{"formula": "intermetallic VW", "sg": "Pm-3m", "xc": "DFT-PBEsol", "calculated energy band gap [eV]": 0.00}
{"formula": "Cd₃SSe₂", "sg": "I-4m2", "case": "(100) face, t_film = 6.5 Å", "xc": "PET-OMAD-S (machine-learned potential)", "E_surf [J/m^2]": 0.39}
{"formula": "fluorite CaF₂", "case": "selenium-for-fluorine substitution, 1 out of 16", "xc": "PBE0", "net μ_spin per cell [Bohr magnetons]": 1, "maximum site-projected spin moment [Bohr magnetons]": 0.523}
{"formula": "ilmenite-type LiTaO₃", "sg": "R-3", "xc": "DFT-r2SCAN", "calculated energy band gap [eV]": 5.00, "measured": "LiTaO3 (R3c): band gap = 4.8 eV (powder, UV-vis diffuse reflectance)"}
{"formula": "tin phosphide SnP", "case": "(100) thin film, approximately 12 Å thick, with Ge on the outermost Sn sites", "xc": "DFT-PBEsol", "work function φ [eV]": 5.08}
{"formula": "intermetallic AlAgCu₂", "sg": "P2/m", "xc": "DFT-r2SCAN", "mean density of states in a window of roughly ±0.4 eV centred on EF [states/eV per atom]": 0.280}
{"formula": "platinum palladium silicide PtPdSi₂", "sg": "P2₁/m", "xc": "DFT-PBE", "lattice parameter a [Å]": 5.641, "unit-cell parameter b [Å]": 3.561, "unit cell dimension c [Å]": 6.062}
{"formula": "CdHg₂SeTe₂", "sg": "P3m1", "case": "(11-20) face, t_film = 9.2 Å", "xc": "DFT (LDA)", "electron affinity [eV]": 4.41}
{"formula": "ZrGe₃Si₂N₈", "sg": "R-3m", "case": "carbon-for-nitrogen substitution (next to 1 Si), 1 out of 16", "xc": "DFT-PBEsol", "lattice parameter a [Å]": 5.898, "unit cell dimension c [Å]": 14.17, "mean distance between the dopant and the closest atom [Å]": 1.858, "atomic volume change ΔΩ/Ω0 [%]": 0.766}
{"formula": "cadmium tin sulfide CdSnS₃", "sg": "R-3", "case": "(11-20) face, t_film = 13.2 Å", "xc": "DFT-PBE", "calculated min. direct gap [eV]": 0.904}
{"formula": "hafnium tantalum niobium carbide HfTaNbC₃", "sg": "I4mm", "case": "(110) face, t_film = 9.0 Å", "xc": "DFT-PBEsol", "remark": "doubtful", "work function φ [eV]": 3.52}
{"formula": "barium ruthenium tin oxide Ba₂RuSnO₆", "sg": "Fm-3m", "xc": "DFT (LDA)", "remark": "doubtful", "mean density of states in a window of roughly ±0.4 eV centred on EF [states/eV per atom]": 0.407, "degree of spin polarisation around EF [%]": -55.27}